According to r²SCAN+rVV10, double perovskite Ba2CoWO6 (ε_biax = +1.5% in the (001) plane) has a spin polarisation of the electronic states near the Fermi level of -100 % and a largest atomic spin magnetic moment of 2.704 Bohr magnetons. When unstrained Ba2CoWO6 (cubic double perovskite, rock-salt ordered, Fm-3m) is measured, the ordered moment is 2 μB (powder, for Co, 2 K, neutron diffraction).
At the PBEsol level, CaCu5-type lanthanum pentanickel (+3% biaxial (11-20) strain at constant perpendicular cell length) shows a spin polarisation of the electronic states near the Fermi level of -34.36 %, a largest atomic spin magnetic moment of 0.342 Bohr magnetons and a mean in-plane stress σ_∥ (positive = tensile) of 9.071 GPa.
According to PBEsol, tetragonal CrCuTe2 (space group P4/mmm, No. 123) has a spin polarisation of the electronic states near the Fermi level of 40.47 % and a largest atomic spin magnetic moment of 3.425 Bohr magnetons.
According to PBEsol, cubic Fe3GaB (space group Pm-3m, No. 221) has a spin polarisation of the electronic states near the Fermi level of -70.92 % and a largest atomic spin magnetic moment of 1.453 Bohr magnetons.
According to PBE, cubic double perovskite La2MnCoO6 (space group Fm-3m) (remark: doubtful) has a spin polarisation of the electronic states near the Fermi level of -84.68 %.
According to LDA, orthorhombic FeCoB (space group Ima2, No. 46) (+1.5% biaxial (001) strain at constant perpendicular cell length) has a spin polarisation of the electronic states near the Fermi level of -28.62 %, a largest atomic spin magnetic moment of 1.823 Bohr magnetons, an E_strained − E_unstrained of 7.210 meV atom⁻¹ and a mean in-plane stress σ_∥ (positive = tensile) of 9.323 GPa.
According to r2SCAN, tetragonal Sr2TiRuO6 (space group P4/mmm, No. 123) (same cell size and shape as Ba2TiRuO6) (remark: doubtful) has a spin polarisation of the electronic states near the Fermi level of -88.50 %.
According to PBEsol, orthorhombic CaTiAsCl (space group Pmm2, No. 25) has a spin polarisation of the electronic states near the Fermi level of 70.69 %.
According to PBEsol, Cu2SiO4 (space group I41/amd) (+1.5% uniaxial strain along [001]) has a spin polarisation of the electronic states near the Fermi level of -5.00 %, a largest atomic spin magnetic moment of 0.579 Bohr magnetons and an E_strained − E_unstrained of -0.253 meV atom⁻¹.
At the r2SCAN level, orthorhombic SrNiOS (space group Pmmm, No. 47) (remark: doubtful) shows a spin polarisation of the electronic states near the Fermi level of -38.20 % and a largest atomic spin magnetic moment of 1.049 Bohr magnetons.
At the PBEsol level, Zn2MnSi (space group Fm-3m) (at 12 GPa) shows a spin polarisation of the electronic states near the Fermi level of -40.73 % and a largest atomic spin magnetic moment of 3.084 Bohr magnetons.
According to PBEsol, a two-dimensional (2D) nanosheet of vanadium(IV) selenide (ε_biax = +1.5% in plane) (remark: not the ground state) has a spin polarisation of the electronic states near the Fermi level of -11.67 %, a largest atomic spin magnetic moment of 0.466 Bohr magnetons, an E_strained − E_unstrained of 3.674 meV atom⁻¹ and an average in-plane stress (tensile positive) of 1.257 N/m.
According to PBEsol, tetragonal Ba2CeMoO6 (space group P4/mmm, No. 123) (remark: doubtful) has a spin polarisation of the electronic states near the Fermi level of 40.38 % and a largest atomic spin magnetic moment of 0.937 Bohr magnetons.
At the PBEsol level, corundum-type dimanganese trioxide (remark: not the ground state) shows a spin polarisation of the electronic states near the Fermi level of 24.70 % and an energy relative to the Ia-3 phase of 22.07 meV atom⁻¹.
According to PBEsol, PbCo2TiO6 (space group R3) (remark: doubtful) has a spin polarisation of the electronic states near the Fermi level of -30.37 %.
At the PBEsol level, MoCoSi (space group F-43m) (on the lattice of HfCoSi) (remark: doubtful) shows a spin polarisation of the electronic states near the Fermi level of 57.48 %.
According to r2SCAN, orthorhombic Nb2TiVO8 (space group Pmmm, No. 47) has a spin polarisation of the electronic states near the Fermi level of 63.92 % and a largest atomic spin magnetic moment of 1.904 Bohr magnetons.
At the LDA level, tetragonal Ba2GaFeO4F2 (space group I4/mmm, No. 139) shows a spin polarisation of the electronic states near the Fermi level of -64.18 % and a largest atomic spin magnetic moment of 3.241 Bohr magnetons.
At the PBEsol level, tetragonal GdRu2Ge2 (space group I4/mmm, No. 139) (same cell size and shape as GdFe2Ge2) (remark: doubtful) shows a spin polarisation of the electronic states near the Fermi level of -7.08 %.
At the PBE level, orthorhombic RuAg (space group Cmmm, No. 65) (remark: doubtful) shows a spin polarisation of the electronic states near the Fermi level of 5.48 %.
At the PBE level, KLaRu2O6 (space group P4/mmm) (remark: doubtful) shows a spin polarisation of the electronic states near the Fermi level of 12.68 % and a largest atomic spin magnetic moment of 0.337 Bohr magnetons.
According to PBE, cubic CoTi (space group Pm-3m, No. 221) (same cell size and shape as CoFe) (remark: doubtful) has a spin polarisation of the electronic states near the Fermi level of 1.82 %.
According to optB88-vdW, brucite-type H2CoO2 (+1.6% biaxial (0001) strain at constant perpendicular cell length) has a spin polarisation of the electronic states near the Fermi level of -99.95 %, a largest atomic spin magnetic moment of 2.620 Bohr magnetons, an E_strained − E_unstrained of 3.123 meV atom⁻¹ and a mean in-plane stress σ_∥ (positive = tensile) of 2.995 GPa.
At the PBEsol level, hexagonal W2VN3 (space group P-6, No. 174) (remark: doubtful) shows a spin polarisation of the electronic states near the Fermi level of 6.86 % and a largest atomic spin magnetic moment of 0.145 Bohr magnetons.
According to LDA, tetragonal bismuth manganese trioxide (space group P4mm, No. 99) has a spin polarisation of the electronic states near the Fermi level of 67.71 % and a largest atomic spin magnetic moment of 3.784 Bohr magnetons. Experimentally, BiMnO3 (monoclinic perovskite, C2) has an ordered moment of 3.2 μB (for Mn, 20 K, neutron powder diffraction).
At the PBE level, CuZnO2 (space group P3m1) (remark: doubtful) shows a spin polarisation of the electronic states near the Fermi level of -42.12 %.
At the r2SCAN level, tetragonal Mg4CuO5 (space group I4/m, No. 87) (remark: doubtful) shows a spin polarisation of the electronic states near the Fermi level of -100 %.
At the PBEsol level, tetragonal Fe5Co4Pt (space group P4/mmm, No. 123) shows a spin polarisation of the electronic states near the Fermi level of -56.71 % and a largest atomic spin magnetic moment of 2.791 Bohr magnetons.
At the AM05 level, hexagonal Sr2Co5Cd5 (space group P-6m2, No. 187) (same cell size and shape as Sr2Pt5Cd5) shows a spin polarisation of the electronic states near the Fermi level of -55.54 % and a largest atomic spin magnetic moment of 1.717 Bohr magnetons.
At the PBE level, monoclinic CoRuGeSi (space group P21, No. 4) (same cell size and shape as CoNiGeSi) (remark: doubtful: the average over energy may be far from the value at the Fermi level itself, and can even change the other way) shows a spin polarisation of the electronic states near the Fermi level of -17.74 %.
According to PBE, tetragonal Cu2RhCoAl4 (space group P4/mmm, No. 123) has a spin polarisation of the electronic states near the Fermi level of -17.03 % and a largest atomic spin magnetic moment of 0.506 Bohr magnetons.
At the r²SCAN+rVV10 level, trigonal VRuSi (space group P31m, No. 157) (same cell size and shape as WRuSi) shows a spin polarisation of the electronic states near the Fermi level of 36.44 % and a largest atomic spin magnetic moment of 0.850 Bohr magnetons.